Calculated properties

1. NbS2 [#187]: vdW-DF-C09 electronic density of states near the Fermi level (within about 0.4 eV) 0.714 states/eV per atom
2. TiPt2CuAl2 [P2/m]: hybrid DFT (HSE06) calculated bandgap energy 0.00 eV
3. Zn2GeTe4 [#121]: DFT-PBEsol stiffness matrix element C13 27.41 GPa, stiffness matrix element C33 50.17 GPa, stiffness matrix element C44 27.91 GPa, polycrystalline Poisson's ratio ν (Hill average) 0.256, longitudinal wave velocity of the polycrystalline aggregate 3.133 km/s, aggregate shear-wave velocity V_S 1.794 km/s
4. La2PtPd [R-3m]: DFT-PBEsol compression modulus 75 GPa
5. MgHfNiZn [#216], (110)-oriented surface, 8.9 Å slab: DFT (LDA) (remark: doubtful: it includes the strain energy of another functional's geometry) specific surface energy 1.73 J m-2
6. Cu10Sn3 [#176], Mn-for-Cu substitution (site 1 of 4), sublattice concentration 1/20: WC (remark: doubtful: it includes the strain energy of another functional's geometry) energy of substitution 0.67 eV
7. ordered Mg0.5Zn0.5O [#186]: PBE0 calculated largest energy gap near the Fermi level 4.128 eV, calculated HOMO-LUMO gap 4.128 eV; vs experiment: Mg0.5Zn0.5O (alloy, P63mc): band gap 4.5 eV (film)
8. BaRhAl6 [P4/mmm], Tl substituting for Al (next to 5 Al), 1 in 24: DFT (r2SCAN) energy of substitution 0.13 eV
9. Mn4Rh8AlSi3 [Pm-3m]: SevenNet-0 (machine-learned potential) compression modulus 220 GPa
10. Mg2Sc6N [#225], neutral native Sc interstitial, 36-site supercell: r2SCAN+D3(BJ)-ATM electronic density of states near the Fermi level (within about 0.4 eV) 1.000 states/eV per atom
11. Pt2Ag3 [P42/m], (001) surface, 8.0 Å film: DFT-PBEsol calculated bandgap energy 0.00 eV
12. Rh5Zn4Si [#123], (101)-oriented surface, 8.7 Å slab: DFT (r2SCAN) electronic density of states near the Fermi level (within about 0.2 eV) 0.561 states/eV per atom
13. BiGaO3 [#26], Ge-for-Bi substitution, sublattice concentration 1/6: DFT (r2SCAN) energy of substitution 1.11 eV
14. NbW3SSe7 [#6], neutral W vacancy (site 1 of 3), 24-site supercell: DFT (r2SCAN) (remark: doubtful: the cell, or its vacuum, may be too small for this result) electronic density of states near the Fermi level (within about 0.4 eV) 0.160 states/eV per atom
15. VTe2H [#160], 2D slab, 3 monolayers: rVV10 average electron effective mass 0.69 mₑ
16. Cu7Zn [#225], neutral C interstitial defect, 32-site supercell: rev-vdW-DF2 electronic density of states near the Fermi level (within about 0.4 eV) 0.293 states/eV per atom
17. TaTi2Fe [#40]: HISS calculated bandgap energy 0.00 eV
18. Ba2Cu3BiO6 [#123]: DFT-PBEsol stiffness matrix element C33 118.5 GPa, stiffness matrix element C44 24.30 GPa, polycrystalline Poisson's ratio ν (Hill average) 0.320, longitudinal wave velocity of the polycrystalline aggregate 4.536 km/s, aggregate shear-wave velocity V_S 2.333 km/s, θ_D from elastic constants 316.5 K
19. Ti4CN3 [#13], (010)-oriented surface, 12.0 Å slab: hybrid DFT (HSE06) work function φ 2.85 eV
20. In2Al2As3Sb [P3m1], Te substituting for Sb, 1 in 4: DFT (LDA) calculated HOMO-LUMO gap 0.000 eV
21. PdPb2 [#140], (100)-oriented surface, 10.3 Å slab: rev-vdW-DF2 (remark: doubtful: it includes the strain energy of another functional's geometry) specific surface energy 0.63 J m-2
22. CsHgBrI2 [#11]: MACE-MPA-0 (machine-learned potential) (remark: without LO-TO splitting) highest phonon wavenumber at q = 0 (without LO–TO splitting) 145 1/cm
23. Bi2O3 [#60]: DFT (r2SCAN) lattice parameter a 12.10 Å, unit cell dimension b 5.282 Å, cell length c 5.512 Å
24. Y6PAs5 [#12], neutral As vacancy (site 1 of 3), 36-site supercell: HSE12s electronic density of states near the Fermi level (within about 0.4 eV) 0.154 states/eV per atom